With PET-OMat-S (machine-learned potential), we obtain for Pd2LiBi (P4/mmm) a formation energy of -0.33 eV per atom.

With LDA, we obtain for AlInGa6P2As6 (Cm) a formation energy of -0.33 eV per atom.

With r²SCAN, we obtain for Ag2In5 (C2/m) a formation energy of 0.04 eV per atom.

With LDA, we obtain for a 2D sheet of SbTaSe4 (Cm) (1 monolayer) (remark: doubtful: it includes the strain energy of another functional's geometry) a formation energy of -0.32 eV per atom.

With rev-vdW-DF2, we obtain for Nb2Se3SBr4 (Cm) (remark: doubtful: it includes the strain energy of another functional's geometry) a formation energy of -0.95 eV per atom.

Calculations on La4PN3 (Pm-3m) with LDA (remark: doubtful: it includes the strain energy of another functional's geometry) yield a formation energy of -1.31 eV per atom.

Calculations on SrCaZr2Nb4O16 (C2) with GGA-PBE yield a formation energy of -2.98 eV per atom.

With rev-vdW-DF2, we obtain for a 2D sheet of SnBiSbS4 (R3m) (1 monolayer) a formation energy of -0.41 eV per atom.

Calculations on a 2D sheet of WMoSe4 (Pmma) (1 monolayer) with LDA (remark: doubtful: it includes the strain energy of another functional's geometry) yield a formation energy of -0.54 eV per atom.

Calculations on a sheet of monoclinic As2Se3 (P21/c) (1 layer) with PBE+D3(BJ) yield a formation energy of 0.05 eV per atom.

With PBEsol+D3(BJ), we obtain for In5As3Sb2 (Cm) a formation energy of -0.08 eV per atom.

Calculations on MgCd2ZnTe4 (Cm) with MACE-MPA-0 (machine-learned potential) yield a formation energy of -0.58 eV per atom.

With PET-MAD-S 1.6 (machine-learned potential), we obtain for Ta2NbSi6 (C222) a formation energy of -0.49 eV per atom.

With AM05, we obtain for Ti4AlCN2 (P3m1) (remark: doubtful: it includes the strain energy of another functional's geometry) a formation energy of -1.44 eV per atom.

Calculations on La3Pt3InGa2 (Amm2) with PET-MAD-S 1.6 (machine-learned potential) yield a formation energy of -1.10 eV per atom.

With LDA, we obtain for TiNbRu4Al2 (R-3m) a formation energy of -0.70 eV per atom.

In the lab, CaSi2 (C12, R-3m) shows a formation enthalpy of -151 kJ/mol, or -0.522 eV/atom (298 K). With GGA-PBE, we obtain for 3R-CaSi2 (R-3m) (remark: doubtful: it includes the strain energy of another functional's geometry) a formation energy of -0.38 eV per atom.

With GGA-PBEsol, we obtain for ScBiAl2O6 (R3) (remark: doubtful: it includes the strain energy of another functional's geometry) a formation energy of -2.68 eV per atom.

Calculations on BaMoS4 (I4_1/a) with r²SCAN yield a formation energy of -1.20 eV per atom.

Measurements on PtSi (Pnma) find a formation enthalpy of -120 kJ/mol (298.15 K). Calculations on orthorhombic PtSi (Pnma) with LDA (remark: doubtful: it includes the strain energy of another functional's geometry) yield a formation energy of -0.71 eV per atom.

Measurements on CoSe (P63/mmc) find a formation enthalpy of -14.6 kcal/mol (298 K). With GGA-PBE, we obtain for CoSe (P6_3/mmc) (remark: doubtful: it includes the strain energy of another functional's geometry) a formation energy of 0.04 eV per atom.

Experimentally, YAlO3 (perovskite, Pnma) has a formation enthalpy of -1813.4 kJ/mol (298 K). Calculations on YAlO3 (R-3c) with optB88-vdW (remark: doubtful: it includes the strain energy of another functional's geometry) yield a formation energy of -3.70 eV per atom.

With SCAN, we obtain for TiCoGe (P31m) (remark: doubtful: it includes the strain energy of another functional's geometry) a formation energy of -0.63 eV per atom.

With PET-OMat-S (machine-learned potential), we obtain for B5N3As2 (R3m) a formation energy of -0.08 eV per atom.